Crystal  Space group  System  Functional  Remark  Result  expt.
Mn15Ni16Sn  Fm-3m  -  r2SCAN  -  ρ 7.73 g/cm3; signed distance to the hull of all other phases (positive above) 17 meV/atom; cohesive energy of the solid 4.21 eV atom⁻¹; electronic density of states at the Fermi level N(EF) 0.64 per eV per atom  -
Lu7Bi8AlO32  C2  -  r2SCAN  -  formation energy from the elements -2.1 eV atom⁻¹  -
BaLiSb  P6_3/mmc  -  r2SCAN+rVV10  -  formation energy from the elements -1.1 eV atom⁻¹  -
Pd3Rb2S4  Fddd  -  HSE06  -  calculated band gap 2.3 eV  -
Zn3RhMg2 (02-21)  R-3m  -  r2SCAN  -  γ_surf 1.3 J/m2  -
Mo11Hf6RhO48  Cm  -  r2SCAN+rVV10  the magnetic order is undecided  net magnetization 0.0 μB/atom  -
Ta3NaN5  Cmcm  -  PBEsol  -  ρ 10.09 g/cm3; signed distance to the hull of all other phases (positive above) 51 meV/atom; electronic density of states at the Fermi level N(EF) 0.27 per eV per atom  -
TiTm2O5  Pnma  Ag_i  the study of a defect in HSE06 (with r2SCAN's lattice and size correction)  4f levels left out  donor ionisation energy EC − ED calculated with HSE06 1.11 eV; HSE06 defect acceptor level above the VBM 4.16 eV; deepest defect energy level above the VBM or below the CBM, whichever is closer (DFT-HSE06) 1.11 eV  -
Sn2Cu4Sr (3 1 0)  I4/mcm  -  r2SCAN  on (310), C next to Sr, H to Cu and Sr  ΔE‡_diss from CH4(g) (r²SCAN) 0.948 eV; r2SCAN CH4* dissociation barrier 1.19 eV; energy of the CH4 dissociation transition state with the r2SCAN functional 0.95 eV  -
Pt4KSi4 (1 1 0)  I422  -  r2SCAN  -  γ_surf 1.0 J/m2  -
InTeSe  P2_1/c  -  r2SCAN+rVV10  -  ρ 5.80 g/cm3; signed distance to the hull of all other phases (positive above) 105 meV/atom; cohesive energy of the solid 3.01 eV atom⁻¹  -
tetragonal iron(II) sulfide  -  -  r2SCAN+rVV10  -  calculated Eg^dir 0.68 eV  FeS (P-62c): band gap 0.1 eV (p-type)
Cu5Pd2Li  Pbam  -  r2SCAN  -  ρ 9.02 g/cm3; signed distance to the hull of all other phases (positive above) 9 meV/atom; cohesive energy of the solid 3.80 eV atom⁻¹; electronic density of states at the Fermi level N(EF) 0.31 per eV per atom  -
PbTeSe3  Pnma  -  r2SCAN+rVV10  -  ρ 6.35 g/cm3; signed distance to the hull of all other phases (positive above) 76 meV/atom; cohesive energy of the solid 2.94 eV atom⁻¹  -
ScVO4 (scandium vanadate)  Cmcm  -  r2SCAN+U  -  compression modulus 91 GPa  ScVO4 (zircon, I41/amd): bulk modulus 178 GPa (300 K, high-pressure powder XRD)
Ni2HfSb  P63/mmc  (11-20) surface, no spin  r2SCAN  -  γ_surf 1.7 J/m2  -